HSE06 + SOC run on palmierite-type Ba3Nb2O8 (R-3m), holes finished: thermoelectric power at 600 K and a carrier density of 1e+18 cm⁻³ = 836 uV/K, thermoelectric power at 600 K and a carrier density of 1e+19 cm⁻³ = 638 uV/K, thermoelectric power at 600 K and a carrier density of 1e+20 cm⁻³ = 439 uV/K, thermoelectric power at 600 K and a carrier density of 1e+21 cm⁻³ = 240 uV/K
DFT (r2SCAN) run on Sc3RhC4 (C2/m) finished: atomic volume = 11.6 Å3/atom; vs expt.: volume 11.55 Å³/atom (diffraction)
r²SCAN+U run on CoMg14O16V (Pmmm), at 300 K finished: cubic force at classical thermal amplitudes (% of harmonic) = 13, 4ph percentage of the scattering rate of heat-carrying modes = 4
DFT (r2SCAN) run on wurtzite-stannite CdCu2S4Si finished: frequency ω of the strongest infrared-active mode = 487 1/cm, maximum IR mode intensity = 527 km/mol, sum of IR intensities = 2183 km/mol, ωLO,max = 537 1/cm
DFT (r2SCAN) run on GeMoO8Y2 (I-4) finished: dimensionless Fröhlich coupling strength for electrons = 5.30, binding energy of the electron polaron = 365 meV, ⟨ħω_LO⟩ = 63 meV
DFT (r2SCAN) run on MgCrTiS4 (Imma) (remark: has imaginary modes; without LO-TO splitting) finished: highest phonon wavenumber at q = 0 (without LO–TO splitting) = 386 1/cm
DFT (r2SCAN) run on NdOCl (P4/nmm), at 300 K finished: a-axis lattice thermal conductivity = 7.8 W m⁻¹ K⁻¹, lattice contribution to the b-axis thermal conductivity = 7.8 W m⁻¹ K⁻¹, lattice thermal conductivity κl in the c direction = 2.1 W m⁻¹ K⁻¹
DFT (r2SCAN) run on high-pressure orthorhombic FeP4 (remark: signs depend on the cell's orientation) finished: r63^ion = 0.49 pm/V, r41^ion = 0.09 pm/V, r52^ion = 0.11 pm/V
r²SCAN+U run on CoSnTeO6 (P-31c) finished: avg. on-site spring constant k of Co = 109 N/m, avg. on-site spring constant k of Sn = 447 N/m, avg. on-site spring constant k of Te = 738 N/m, avg. on-site spring constant k of O = 239 N/m
HSE06 + SOC run on AgCdGaTe3 (Cm) finished: thermoelectric power of the undoped crystal at room temperature with density-of-states scattering = -974 uV/K, thermoelectric power of the undoped crystal at 600 K with density-of-states scattering = -514 uV/K, thermoelectric power of the undoped crystal at 900 K with density-of-states scattering = -343 uV/K
DFT (r2SCAN) run on HfNb3O6 (R-3), at 300 K finished: median MFP of heat-carrying phonons = 140 nm, median group speed of heat-conducting phonon modes = 3.3 km/s, τ_median of heat-conducting phonons = 39 ps
DFT (r2SCAN) run on Au3Sc (Pmmn) finished: average phonon frequency of the Sc atoms = 193 1/cm, average phonon frequency of the Au atoms = 84 1/cm